First-principles data

rhombohedral TaLaBa2O6 (space group R-3)
functional: SevenNet-l3i5 (machine-learned potential)
volume: 16.6 A^3/atom

cubic Ir3Pa (space group Pm-3m), under biaxial strain of +1.2% in the (001) plane
functional: GGA-PBEsol
volume: 16.7 A^3/atom
measured: unstrained Ir3Pa (Pm-3m): volume = 16.57 Å³/atom (diffraction)

rhombohedral NbZr2HfN4 (space group R3m)
functional: GGA-PBEsol
volume: 11.3 A^3/atom

orthorhombic K3Cs3O2Br2 (space group Fmmm)
functional: SevenNet-0+D3(BJ) (machine-learned potential)
volume: 33.2 A^3/atom

Rb2Cs2PI (space group R-3m)
functional: GGA-PBE
volume: 56.1 A^3/atom

α-Si3N4 (space group P31c), under an applied pressure of 3 GPa
functional: GGA-PBE
volume: 10.6 A^3/atom
measured: Si3N4 (P31c) at ambient pressure: volume = 10.49 Å³/atom (diffraction)

cubic Sn5Si3 (space group P-43m)
functional: DFT-LDA
volume: 27.5 A^3/atom

hexagonal PtRu3 (space group P-6m2), under biaxial strain of -1% in the (0001) plane
functional: GGA-PBEsol
volume: 13.6 A^3/atom

hexagonal V3Na2S6Te (space group P-62m)
functional: GGA-PBEsol
volume: 18.2 A^3/atom

monoclinic GeSi2 (space group C2/m)
functional: GFN1-xTB (tight binding)
volume: 22.8 A^3/atom

orthorhombic WNb2Ge6 (space group C222)
functional: DFT-LDA
volume: 15.2 A^3/atom

rhombohedral Sn3Ge2C9 (space group R3m)
functional: vdW-DF2
volume: 13.7 A^3/atom